[HSEsol+SOC] BaHOBr (space group Pnma), (010) surface, 10.8 Å film (remark: doubtful: it includes the strain energy of another functional's geometry): surface energy = 0.33 J/m2
[GGA-PBEsol] beta-Al2TiO5 (space group Cmcm), Cr-on-Ti substitution, 1 in 6: calculated gap between filled and empty levels = 0.669 eV
[PBEsol+U] Na2Li2NpO5 (space group Cm), (010) facet, 6.7 Å film (remark: doubtful: it includes the strain energy of another functional's geometry): surface energy = 0.51 J/m2
[r²SCAN] TaNbMoMn (space group F-43m), (110) facet, 11.0 Å film: net magnetic moment = 0.37 μB/atom
[GGA-PBEsol] Cu6TaVTe8 (space group P-4m2), neutral vacancy on the Te sublattice (next to 3 Cu and 1 Ta), 32-atom cell, from the pure elements: formation energy = 3.51 eV
[GGA-PBEsol] PtCu3 (space group P63/mmc), (0001) facet, 10.6 Å film: work function = 5.25 eV
[RS-DDH] Sc2InAl2N5 (space group I4mm), Zr substituting for Sc (site 2 of 2), 1 in 10 (remark: doubtful): net spin moment of the cell = 0.000 μB, largest spin moment on one atom = 0.000 μB
[GGA-PBEsol] HfSn2S2Se4, neutral vacancy on the S sublattice in a sheet, 27-atom cell (remark: doubtful): ionization energy = 5.68 eV
[HSE] RhPt5, slab cut parallel to the (100) plane, about 10 Å thick, with Pd for the outermost Pt: density of states within about 0.2 eV of the Fermi level = 1.110 states/eV per atom
[HSE] Cu2Cr3TaS8 (space group P2/m), Co-on-Cu substitution, 1 in 4 (remark: not the ground state): density of states within about 0.4 eV of the Fermi level = 0.017 states/eV per atom, net spin moment of the cell = 20 μB, largest spin moment on one atom = 2.959 μB
[SG4] CaMg3Cu3 (space group P63/m), (0001) facet, 6.3 Å film: calculated band gap = 0.00 eV
[vdW-DF-cx] PbBPO5 (space group P3121), neutral H interstitial defect, 24-atom cell, from the pure elements (remark: doubtful: it includes the strain energy of another functional's geometry): formation energy = 2.74 eV
[HSE] tetragonal CaWO4, (101) facet, 4.7 Å film: electron affinity = 1.79 eV
[SevenNet-0+D3(BJ) (machine-learned potential)] Ba2AuO2F (space group R-3m): elastic constant C44 = 8.60 GPa, Poisson's ratio (Hill average) = 0.417, longitudinal speed of sound in a polycrystal = 3.060 km/s, transverse speed of sound in a polycrystal = 1.155 km/s, elastic Debye temperature = 137.1 K
[vdW-DF3-opt1] Ti4InN2S (space group P-6m2), Cd substituting for In, 1 in 4 (remark: doubtful: it includes the strain energy of another functional's geometry): substitution energy = 0.21 eV
[GGA-PBEsol] VMnRuZn (space group F-43m) (remark: doubtful): bulk modulus = 204 GPa
[r²SCAN] MoPt2SiGe2 (space group Pmc21), (110) facet, 9.9 Å film: density of states within about 0.2 eV of the Fermi level = 0.401 states/eV per atom
[GGA-PBEsol] CsGeBrI2 (space group P1): lattice constant a = 5.576 Å, lattice constant b = 5.834 Å, lattice constant c = 5.834 Å
[HSE] WC-type TaN, Pd-on-Ta substitution, 1 in 18 (remark: doubtful: the cell isn't fully relaxed): density of states within about 0.4 eV of the Fermi level = 0.092 states/eV per atom
[HSEsol] MgCN2 (space group R-3m): calculated widest gap near the Fermi level = 4.978 eV, calculated gap between filled and empty levels = 4.978 eV
[GGA-PBEsol] Mn2AlZn (space group P4/mmm): energy of mixing from MnAl and MnZn in the Pm-3m structure = 8.065 meV/atom
[PET-MAD-S 1.6+D3(BJ) (machine-learned potential)] Ca2MgPAs (space group Cmc21) (remark: without LO-TO splitting): highest zone-center phonon frequency = 364 cm-1
[LDA] ZrNi3Ge2 (space group P63/mmc), (10-10) facet, 6.8 Å film: work function = 4.73 eV
[BEEF-vdW] Sr2GaAl7 (space group P-4m2), neutral antisite Al on the Ga sublattice, 40-atom cell, from the pure elements: formation energy = 0.17 eV
[SevenNet-0 (machine-learned potential)] HfTa3C4 (space group Cmmm), neutral vacancy on the C sublattice (next to 1 Hf and 5 Ta), 32-atom cell, from the pure elements: formation energy = 0.97 eV
[HLE17] Sr2SnO4 (space group Cmce), Sc substituting for Sn, 25% Sc: calculated widest gap near the Fermi level = 3.743 eV, calculated gap between filled and empty levels = 0.000 eV; vs experiment: undoped Sr2SnO4 (Cmce): optical gap 4.6 eV (roughly, at an unstated temperature, by optical absorption)
[r2SCAN+D3(BJ)-ATM] MgBe2N2 (space group P-3m1), (10-11) facet, 11.4 Å film: surface energy = 1.46 J/m2
[r2SCAN+rVV10] Fe2CoNi4 (space group I4/mmm), (110) facet, 8.7 Å film: net magnetic moment = 1.53 μB/atom
[WC] Sc2TaNbO8 (space group P2), Cd-on-Sc substitution (site 2 of 2), 1 in 4: net spin moment of the cell = 0.993 μB, largest spin moment on one atom = 0.088 μB
[r²SCAN] stannite Cu2CdGeS4, (100) facet, 10.9 Å film: ionization energy = 6.00 eV
[LDA] Cu2HgSnSe2Te2 (space group Fmm2): density of states within about 0.4 eV of the Fermi level = 0.218 states/eV per atom
[r²SCAN] K2W2O7 (space group P21/c), (010) facet, 20.6 Å film: calculated smallest direct gap = 3.336 eV